Simulation summary

Compound	Space group	Case	observed	Theory	Remark	Result
Y2GeSiO7	Cm	-	-	GW (G₀W₀@PBE)	-	calculated Eg 6.7 eV
AgGa	R-3m	on the lattice of AgAl	-	PBEsol	doubtful	⟨vF⟩ 10.77 10⁵ m/s
ordered Hf0.75Ti0.25O2	I-42m	-	-	PBE	-	orientationally averaged effective hole mass (harmonic average) 1.654 m0
holmium iron silicide (Ho3Fe2Si3)	Cmcm	-	-	PBE	-	lattice constant a 4.071 Å; lattice parameter b 10.47 Å; cell length c 13.54 Å
CaMg2PBi	P3m1	-	-	PBEsol	doubtful	mean high-frequency relative permittivity 11.08
ordered Ga0.875Al0.125Sb	P-4m2	-	-	PET-OMat-S (machine-learned potential)	without LO-TO splitting	highest-frequency Γ mode without LO–TO splitting 324 cm^-1
dhcp aluminum	-	at 3 GPa	Al (Fm-3m) at ambient pressure: volume 16.60 Å³/atom (diffraction)	MEAM (force field)	-	cell volume per atom 16 Å³ per atom
α-LiAlO2	R-3m	-0.5% uniaxial strain along [0001]	-	GW (G₀W₀@PBE)	-	calculated minimum direct energy gap 9.065 eV
barium hafnium oxide (Ba3HfO5)	I4/mcm	-	-	PBE	-	ρ_calc 6.424 g/cm3; mean distance to the closest neighbouring atom 2.312 Å; lattice constant a 7.445 Å; cell length c 12.51 Å; mean distance d_avg of the 4 nearest atoms from the Hf site 1.953 Å
Ti4VCN4	R3m	-	-	LAK	doubtful: it includes the strain energy of another functional's geometry	E_f -1.5 eV/atom
ordered Ge1.5Si1.5N4	P-6	at 10 GPa	-	HSEsol	-	calculated minimum direct energy gap 4.851 eV
HfGe2Si3N8	Cm	+1.6% uniaxial strain along [001]	-	PET-OMat-S (machine-learned potential)	-	total energy per atom referenced to zero strain 2.934 meV/atom; σ (uniaxial, tension positive) 5.717 GPa
Ti3Se2O4	C2	-	-	WC	-	E_f -2.3 eV/atom
anatase-type zirconium dioxide	-	-	-	LDA	-	lowest optical phonon frequency at Γ (imaginary shown as negative) 98.38 cm^-1
ordered Ba0.5Sr0.5ZrO3	Amm2	-3% biaxial strain in the (100) plane	-	PBEsol	-	distance from oxygen to the furthest atom in its first coordination sphere 2.136 Å; out-of-plane strain normal to (100) 1.563 %
beryllium mercury zinc telluride (BeHgZn2Te4)	Pm	-	-	PBEsol	-	cell volume per atom 28 Å³ per atom